Simulation summary

orthorhombic SbF<sub>3</sub> [Ama2, No. 40]
functional: PBE+D3
volume per atom: 16.6 Å³ per atom
expt.: volume 16.76 Å³/atom (diffraction)

rhombohedral B<sub>6</sub>O [R-3m, No. 166]
functional: B3LYP
volume per atom: 7.3 Å³ per atom
expt.: volume 7.37 Å³/atom (diffraction)